DFT results

Experiment gives SiC (R3m) a volume of 10.33 Å³/atom (diffraction). PW91 gives SiC (silicon carbide) (P3m1, #156) a V/N of 11 Å^3/atom.

DFT-PBE gives TiMoCoAl5 (P4/mmm) a V/N of 15 Å^3/atom.

DFT-PBEsol predicts that Hg₄CI₄ (I4/mmm, #139) has a V/N of 26 Å^3/atom.

PET-OMat-S (machine-learned potential) gives TaW₂NbSi₅ (Cm, #8) a V/N of 15 Å^3/atom.

MACE-MPA-0 (machine-learned potential) predicts that ordered Sn₀.₅Si₀.₅O₂ (P-42₁m, #113) has a V/N of 10 Å^3/atom.

DFT (r2SCAN) predicts that SnCoCuAu (P3m1, #156) has a V/N of 17 Å^3/atom.

When Cr2NaK3O8 (P-3m1) is measured, the volume is 15.96 Å³/atom (diffraction). PET-OMat-S+D3(BJ) (machine-learned potential) gives Cr₂NaK₃O₈ (P-3m1, #164) a V/N of 16 Å^3/atom.

Experiment gives unstrained ZnS (8-layer polytype, P63mc) a volume of 19.71 Å³/atom (diffraction). Stillinger-Weber (force field) gives 8H-zinc sulfide (-1% equibiaxial strain in (0001)) a V/N of 20 Å^3/atom.